{"formula": "stishovite (SiO2)", "sg": "P4_2/mnm, #136", "case": "-1.2% [110] uniaxial strain", "xc": "GGA-PBE", "remark": "without LO-TO splitting", "ω_max(Γ) [cm⁻¹]": 919, "experimental value": "unstrained SiO2 (rutile (stishovite), P42/mnm): highest zone-centre phonon = 967 cm⁻¹ (Raman scattering)"}
{"formula": "Hg6SSe4Te", "sg": "P3m1, #156", "xc": "PET-OMat-S (machine-learned potential)", "lowest optical phonon frequency at Γ (imaginary shown as negative) [cm⁻¹]": 15.42}
{"formula": "Fe6PdNi", "sg": "P4/mmm, #123", "xc": "PET-OMat-S (machine-learned potential)", "atomic volume [Å³/atom]": 12}
{"formula": "Tl2CsScF6", "sg": "I4/m, #87", "xc": "LDA", "atomic volume [Å³/atom]": 19}
{"formula": "MnCo3", "sg": "R-3m", "case": "-0.5% biaxial strain in the (0001) plane", "xc": "GGA-PBEsol", "atomic volume [Å³/atom]": 11}
{"formula": "MoP", "sg": "P6_3/mmc, #194", "case": "starting prototype: wurtzite", "xc": "PET-OMat-S (machine-learned potential)", "E − E(WC-type) [meV atom⁻¹]": 583.8}
{"formula": "MoS2", "sg": "P2_1/m, #11", "xc": "rev-vdW-DF2", "density of states N(E) averaged over approximately E_F ± 0.4 eV [states/eV per atom]": 0.326}
{"formula": "GaInY2N4", "sg": "P2/m, #10", "xc": "PBE0@PBE", "calculated band gap [eV]": 3.4}